Computed values

With PBEsol, we obtain for B-Ta2O5 a calculated energy gap of 3.14 eV. As measured, Ta2O5 (phase not stated) has a band gap of 3.9 eV.
Calculations on Al2 Ni1 Pt1 (space group P4/mmm) (P4/mmm ordered phase, 67% dissimilar pairs) with PBEsol (remark: doubtful) yield a total-energy difference E − E(ordered Fm-3m) of 35.06 meV atom⁻¹.
Calculations on Cl3 Cr1 (space group Pm-3m) with BEEF-vdW (remark: not the ground state) yield a net magnetic moment μ of 0.75 μ_B/atom. Measurements on Cl3 Cr1 (rhombohedral low-temperature phase, R-3) find a saturation moment per atom of 0.75 μB (in a saturating field, 2 K, magnetization).
With MACE-MPA-0 (machine-learned potential), we obtain for Ba1 Ca1 O8 Y2 (space group Cm) (remark: without LO-TO splitting) a top zone-centre optical mode of 936 cm^-1.
Calculations on Cr3 Ge1 (space group Fm-3m) with r²SCAN yield a heat of formation of 0.02 eV/atom.
With HSE06, we obtain for Al2 Fe1 Pd1 (space group P4/mmm) (constrained to the FeNiAl2 lattice) a min. optical phonon freq. at Γ (imag. as negative) of 181.7 cm^-1.
With HSEsol, we obtain for Au2 Ga1 Pb2 (space group Cmc21) a volume of 24.8 Å3/atom.
With r²SCAN, we obtain for ZrTaCoSi2 (space group I-4m2) a DOS near EF (about ±0.2 eV) of 0.486 states/eV per atom, a spin polarisation near the Fermi level of 4.70 % and a largest atomic spin magnetic moment of 1.502 μ_B.
Calculations on Al1 Nb4 Ru5 (space group P4/mmm) with TM yield a DOS near EF (about ±0.2 eV) of 0.892 states/eV per atom.
Calculations on F6 Mg1 Rb2 Zn1 (space group Fm-3m) (constrained to the Rb2MgCdF6 lattice) with TASK yield a calculated energy gap of 8.07 eV.
Calculations on Ti5MoCo4 (space group P4/mmm) with SevenNet-0 (machine-learned potential) (remark: without LO-TO splitting) yield a top zone-centre optical mode of 233 cm^-1.
Calculations on Mo3Co2Cu3 (space group R32) (on the lattice of Mo3Ir2Cu3) with PBEsol yield a net magnetic moment μ of 0.09 μ_B/atom.
With TM, we obtain for Ti6AgIn (space group Pm-3) (at 1.5 GPa) (remark: doubtful: the average over energy may be far from the value at the Fermi level itself, and can even change the other way) a DOS near EF (about ±0.2 eV) of 1.067 states/eV per atom.
Calculations on BaHfSe3 (space group Amm2) with TASK yield an effective mass of electrons of 0.26 m₀.
Calculations on Pt3 S1 Se5 (space group P31m) with vdW-DF2 yield a heat of formation of -0.36 eV/atom.
Calculations on Sc6C2N (space group C2/m) with r²SCAN yield a volume of 17.1 Å3/atom.
Calculations on Np2 S5 (space group P42/nmc) with PET-OMat-S (machine-learned potential) (remark: without LO-TO splitting) yield a top zone-centre optical mode of 277 cm^-1.
With rVV10, we obtain for Sb1 Si1 Te2 Ti2 (space group P-4m2) a volume of 21.5 Å3/atom.
Calculations on Br2 I2 Na2 Zn1 (space group P1) with HSE06 yield a volume of 39.4 Å3/atom.
Calculations on La2Sc4As2S (space group Cm) with rev-vdW-DF2 yield a DOS near EF (about ±0.2 eV) of 0.967 states/eV per atom.
With PBEsol, we obtain for B2 Ba1 Ga2 O7 (space group R32) a min. optical phonon freq. at Γ (imag. as negative) of -64.88 cm^-1.
Calculations on B1 C1 Ni2 (space group P-1) with r²SCAN yield a volume of 8.4 Å3/atom.
With r²SCAN, we obtain for F6 In2 Mn1 Zn1 (space group Fm-3m) a min. optical phonon freq. at Γ (imag. as negative) of -39.46 cm^-1.
Calculations on Al1 Cd4 O7 Sc1 (space group P63/mmc) with SevenNet-0 (machine-learned potential) yield a compression modulus of 117 GPa.
With rVV10, we obtain for Hf2 S10 Sn1 V2 (space group P-3m1) a min. optical phonon freq. at Γ (imag. as negative) of -153.4 cm^-1.
Calculations on Ag3 Re5 (space group Cmm2) (constrained to the Nb5Ag3 lattice) with PBEsol yield a calculated energy gap of 0.00 eV.
With r²SCAN, we obtain for Al2 Co1 Fe2 Ga2 (space group Fmmm) (-3% (001) biaxial strain) a volume of 12.2 Å3/atom.
With LDA, we obtain for Bi2 Fe1 Nb6 (space group P-62m) (-4.5% (11-20) biaxial strain) a DOS near EF (about ±0.2 eV) of 0.850 states/eV per atom.
With r²SCAN, we obtain for As1 Ca4 Cl1 S2 (space group I4/mmm) a compression modulus of 51 GPa.
Calculations on GaAlN2 (space group Cm) (+1.5% biaxial strain in the (100) plane, other dimensions held) with MACE-MPA-0 (machine-learned potential) yield a strain energy per atom of 6.687 meV atom⁻¹ and a mean in-plane stress (negative in compression) of 6.232 GPa.
Calculations on Ca1 Co4 Ge4 La1 (space group P4/mmm) with PBEsol+SOC yield a DOS near EF (about ±0.2 eV) of 0.726 states/eV per atom.
With r²SCAN, we obtain for At1 Ba1 K1 O6 Sr1 (space group F-43m) a calculated direct band gap of 2.270 eV.